PbSnTe2 [R-3m] by r2SCAN+rVV10 => lattice thermal conductivity in its best direction at 300 K by the Boltzmann equation in r2SCAN 1.15 W/(m K)
wurtz-stannite copper zinc silicon sulfide by TASK => computed excess of the least direct gap over the band gap in TASK 0.00 eV
scandium hafnium nitride (ScHf2N3) [P-3m1, trigonal] by Eliashberg theory (on r2SCAN's linear response, with PBEsol's spin-orbit correction) => Sommerfeld coefficient γ in r2SCAN, with any correction for spin-orbit coupling 5.73 mJ/(mol K²), superconducting temperature by anisotropic Eliashberg theory in r2SCAN, with any correction for spin-orbit coupling 5.6 K, electron-phonon coupling λ 0.617, superconducting temperature by isotropic Eliashberg theory in r2SCAN, with any correction for spin-orbit coupling 5.2 K, spread of the superconducting gap over the Fermi surface in r2SCAN, with any correction for spin-orbit coupling 53 %, London penetration depth without defects in r2SCAN, with any correction for spin-orbit coupling 36 nm
ordered Hf0.25Zr0.75N [R-3m, rhombohedral], spin-orbit: if heavy by Ziman's formula (on r2SCAN's electron-phonon coupling, with PBEsol's spin-orbit correction) => rise of the phonon-limited resistivity with temperature at 300 K in r2SCAN, with any correction for spin-orbit coupling 0.417 % per K
wurtz-stannite CdAg2SiS4 by Boltzmann equation in the hybrid HSE06 => share of the lattice thermal conductivity that is tunnelling between modes at 300 K by the Boltzmann equation in HSE06 11.98 %, ratio of the best direction's lattice thermal conductivity to the worst's at 300 K by the Boltzmann equation in HSE06 1.32, lattice thermal conductivity in its worst direction at 300 K by the Boltzmann equation in HSE06 0.89 W/(m K), mean width of the phonons, as a share of their frequency, at 300 K by the Boltzmann equation in HSE06 4.27 %, mean lattice thermal conductivity in HSE06 at 300 K 1.07 W/(m K)
Be2(BO3)F [R-3c] by DFT-r2SCAN => density 2.24 g/cm³, energy above competing phases -54 meV/atom, cohesive energy 6.32 eV/atom
rubidium tetrafluoroaluminate (RbAlF4) [P-62m, hexagonal] by r2SCAN+rVV10 => volume 14.2 Å³/atom [observed: RbAlF4 (P4/mbm): volume 13.75 Å³/atom (diffraction)]
silver scandium fluoride (Ag6ScF12) [R-3, rhombohedral] by Boltzmann equation in r2SCAN => mean width of the phonons, as a share of their frequency, in r2SCAN at 300 K 20.9 %
ordered MgGe0.5Si0.5N2 [Pmn21, orthorhombic] by r2SCAN+rVV10 with independent particles and HSE06's gap, where absorption reaches 1 per μm (remark: 0.31 eV above the gap) => photon energy at which absorption reaches 1 per μm 4.32 eV
strontium manganese oxide (Sr5Mn5O13) [P4/m, tetragonal] by r2SCAN+U, with PBEsol+U's ε∞ => highest vibration at Γ, with the longitudinal shift 718 cm⁻¹, static birefringence 0.15
pyrite-type CdSe2 [Pa-3, cubic] by Boltzmann equation in r2SCAN => share of the lattice thermal conductivity that is tunnelling between modes at 300 K by the Boltzmann equation in r2SCAN 13.97 %, ratio of the best direction's lattice thermal conductivity to the worst's at 300 K by the Boltzmann equation in r2SCAN 1.00, lattice thermal conductivity in its worst direction at 300 K by the Boltzmann equation in r2SCAN 1.55 W/(m K), mean width of the phonons, as a share of their frequency, at 300 K by the Boltzmann equation in r2SCAN 4.63 %, mean lattice thermal conductivity at 300 K by the Boltzmann equation in r2SCAN 1.55 W/(m K)
Zr-Al compound Zr8Al [I4/mmm, tetragonal] by DFT-r2SCAN => bulk modulus 94 GPa
Ba3BO3As [P63/mmc, hexagonal] by r2SCAN0 => volume 22.9 Å³/atom [observed: volume 22.50 Å³/atom (diffraction)]
Y-Pd-Bi compound YPd12Bi3 [P4/mmm, tetragonal] by r2SCAN, with independent particles => film's extinction coefficient k at 365 nm 2.77, film's refractive index n at 365 nm 1.94
MgCu2SiTe4 [I-42m, tetragonal] by ensemble Monte Carlo (on r2SCAN's valleys corrected by HSE06) => fall of the electrons' velocity between the field of its maximum and twice that field 15 %, maximum drift velocity of electrons 0.62 10⁷ cm/s, field at which electrons reach 90% of their maximum velocity 23 kV/cm, electron mobility along the field by Monte Carlo 400 cm²/(V s), mean energy of electrons at 100 kV/cm 0.196 eV, mean velocity of electrons over their first 50 nm at 100 kV/cm 0.64 10⁷ cm/s
laitakarite (Bi4Se3) [R-3m, rhombohedral] by r2SCAN+rVV10 => bulk modulus 38 GPa
MnBaTeO6 [P312, trigonal] by DFT-HSE06 => computed least direct gap 3.85 eV
UIrGe [Pnma] by DFT-r2SCAN => volume 19.0 Å³/atom
yttrium titanium tin oxide (Y4Ti3SnO14) [R-3m, rhombohedral] by r2SCAN with the gap of HSE06, with independent particles => highest principal long-wave refractive index 2.11, energy of the single oscillator that stands for its dispersion 8.5 eV
Ti2GeO6 [Ibam, orthorhombic] by DFT-r2SCAN => magnetic moment 0.00 μB/atom
lithium zinc fluoride (Li2Zn3F8) [P4332, cubic], temperature: 300 by Boltzmann equation in r2SCAN => mean lattice thermal conductivity at 300 K by the Boltzmann equation in r2SCAN 2.70 W/(m K), lattice thermal conductivity in its worst direction at 300 K by the Boltzmann equation in r2SCAN 2.70 W/(m K), ratio of the best direction's lattice thermal conductivity to the worst's at 300 K by the Boltzmann equation in r2SCAN 1.00, mean width of the phonons, as a share of their frequency, in r2SCAN at 300 K 3.9 %, share of the lattice thermal conductivity that is tunnelling between modes in r2SCAN at 300 K 22.09 %
La2SnTe [C2/c] by r2SCAN+rVV10 => bulk modulus 52 GPa
Ta3SiN2 [P63/mmc] by DFT-r2SCAN => magnetic moment 0.00 μB/atom
magnesium nickel germanide (MgNiGe) [Pnma, orthorhombic] by DFT-r2SCAN => mean ε2 of the transitions between bands from 800 to 2500 nm 38.3, mean absorption of a small sphere in water from 700 to 1350 nm 4.9 μm² per μm³, mean absorption of a small sphere in water from 400 to 700 nm 20.4 μm² per μm³